Computed values

According to PBE+D3, a two-dimensional crystal of Janus SnSSe (2 layers) has a cleavage energy of 0.31 J/m².

According to optB88-vdW, I substituting for Se in Se [Pm-3m] (1 in 64) (remark: doubtful: it includes the strain energy of another functional's geometry) has a substitution energy of -0.07 eV.

According to PET-OMAD-S (machine-learned potential), NaAlGe [No. 129] has a volume of 21.1 Å³ per atom. In the lab, NaAlGe (P4/nmm) shows a volume of 21.46 Å³/atom (diffraction).

According to PBE+D3(BJ), As₂Si₃O₉ [No. 176] has a lattice constant a of 6.832 Å, a lattice constant c of 9.346 Å, a density of 3.324 g/cm³, a mean distance to the nearest neighbour of 1.660 Å and a mean spacing of the layers of 4.673 Å.

According to spline MEAM (force field), the (0 0 1) surface of molybdenum [No. 229] (6.3 Å film) has a surface energy of 2.85 J/m². When Mo (bcc, Im-3m) is measured, the mean surface energy is 2.2 J/m².

According to PET-OMat-S (machine-learned potential), the (1 0 0) surface of Ag₂CoSn [No. 129] (4.1 Å film) has a surface energy of 0.85 J/m².

At the DFT (PBEsol) level, Sc₃RuIr₂P₃ [No. 38] shows a density of states within about 0.4 eV of the Fermi level of 0.469 states/eV per atom.

According to PBE+D3(BJ), Hf₂ZrSe₆ [No. 164] has a lattice constant a of 3.732 Å and a lattice constant c of 18.16 Å.

According to PBEsol+D3(BJ), Mg₃ZnSi₂O₈ [No. 164] (remark: doubtful) has a hole mass (harmonic mean over directions) of 1.898 m_e.

At the DFT (PBE) level, neutral Vac_Cu in Be₄CuCd [No. 216] (24-atom cell) shows a mean outward shift of the defect site's first shell of neighbours of -0.001 Å and a largest shift of a host atom of 0.122 Å.

At the DFT (PBE) level, the (112̄0) surface of InGaN₂ [No. 156] (5.1 Å film) shows an ionization potential of 5.26 eV.

At the DFT (PBEsol) level, the (0 0 1) surface of face-centered cubic iridium (11.5 Å film) shows a surface energy of 3.23 J/m².